Compound, Symmetry, Case, Functional, Remark, Cell volume per atom [Å3/atom], lab value
Ti2WP2, P4/mbm, -, vdW-DF2, -, 15, -
TaTi5C4, P3m1, -, MACE-MPA-0 (machine-learned potential), -, 13, -
Pd7Pb, Fm-3m, at 4 GPa, r2SCAN+SOC, -, 15, -
YPt2Al, P63/mmc, -, r2SCAN, -, 19, -
Sc6CrIr5, Immm, P = 6 GPa, PET-OMat-S (machine-learned potential), -, 16, -
TaNb2MoW12, Fmmm, P = 12 GPa, PET-MAD-S 1.6 (machine-learned potential), -, 15, -
Hf2Pt3Si4, P-3m1, -, r2SCAN, -, 18, -
HfCuGa2, Cmcm, -, PBEsol, -, 15, -
bcc Ar, Im-3m, -, r2SCAN+D3(BJ), doubtful: two programs disagree under rVV10, 38, -
Au5In4Bi, P3m1, -, PBEsol, -, 23, -
AuHg2AlSe4, I-42m, -, r2SCAN, -, 27, -
VAu5As, P4/mmm, -, LDA, not the ground state, 17, -
PbGe3Te4, R3m, -, HSE06, -, 30, -
15R-ZnS, -, -, HSE06, -, 20, "volume = 19.85 Å³/atom (15-layer polytype, diffraction)"
HfZrNiCo, F-43m, -, MACE-MPA-0 (machine-learned potential), -, 16, -
ZrO2, Pca21, "(010) biaxial strain, ε = -3%", PET-MAD-S 1.6 (machine-learned potential), -, 11, unstrained ZrO2 (Pca21): volume = 11.28 Å³/atom (diffraction)
PtAl4Sn, P4/mmm, -, HSE06, -, 20, -
beta-HgS, F-43m, +1.5% biaxial strain in the (001) plane, MACE-MPA-0 (machine-learned potential), -, 27, unstrained HgS (F-43m): volume = 25.05 Å³/atom (diffraction)
Nb2O5, P-1, at 4 GPa, HSE06+D3, -, 12, Nb2O5 (C2/c) at ambient pressure: volume = 11.91 Å³/atom (diffraction)
Pb3HgTe4, P4/mmm, P = 6 GPa, rMS-RPBEl, -, 29, -
Hf2SnS4Te2, P3m1, "(0001) biaxial strain, ε = -1.6%", rev-vdW-DF2, -, 25, -
IrNi3Ge2Si2, Pm, -1.2% axial strain in the [001] direction, PBEsol, -, 13, -
Ti5Ta4Co, P4/mmm, -, PBEsol, -, 16, -
Ga4AlN3As2, Cm, -, PET-OMAD-S (machine-learned potential), -, 15, -